Compound; Symmetry; Functional; Birefringence δ; Index of refraction (n); measured
ordered PbZr0.4Ti0.6O3; Pmm2; r2SCANh, of the electrons alone, at long wavelengths; 0.057; 2.344; PbZr0.4Ti0.6O3 (alloy, P4mm): refractive index 2.5 (film, at 800 nm, ellipsometry)
In2ZnCu2S5; Cm; r2SCAN, of the electrons alone, at long wavelengths; 0.057; 2.851; -
Al5Sc3O12; Ia-3d; r2SCANh, of the electrons alone, at long wavelengths; 0.000; 1.884; -
Ba2MgTiO5; Ima2; r2SCAN+U, of the electrons alone, at long wavelengths; 0.069; 2.019; -
ordered AgIn0.5Ga0.5S2; I-4; r2SCANh, of the electrons alone, at long wavelengths; 0.033; 2.423; -
Au2BaSiSe4; C222_1; r2SCAN, of the electrons alone, at long wavelengths; 0.323; 2.652; -
rhombohedral lanthanum aluminate; -; r2SCAN0, of the electrons alone, at long wavelengths; 0.011; 1.998; refractive index 2 (at 1240 nm, spectroscopic ellipsometry)
Sc2Ge2O7; P21/c; r2SCAN, of the electrons alone, at long wavelengths; 0.031; 1.904; Sc2Ge2O7 (C2/m): refractive index 1.847
strontium orthogermanate; I4/mmm; HSE06, of the electrons alone, at long wavelengths; 0.005; 1.894; -
SnIn4Se8; R3m; HSEsol, of the electrons alone, at long wavelengths; 0.034; 2.869; -
Sn3Ba2O8; C2/m; PBE0, of the electrons alone, at long wavelengths; 0.079; 1.834; -
In2Ce2Ba4O11; Pm; r2SCANh, of the electrons alone, at long wavelengths; 0.052; 2.057; -
Sr2Na3SbO6; Fddd; PBE0, of the electrons alone, at long wavelengths; 0.052; 1.731; -
ordered In0.125Al0.875N; Cm; r2SCAN, of the electrons alone, at long wavelengths; 0.044; 2.121; -
scheelite-type CaMoO4; I41/a; PBE0, of the electrons alone, at long wavelengths; 0.001; 1.872; size of the birefringence 0.011 (powellite, at 589 nm), refractive index 1.974 (powellite, tetragonal, at 589 nm)
WLuO4; P2/c; HSE06, on the structure from r2SCAN+U, of the electrons alone, at long wavelengths; 0.089; 2.146; -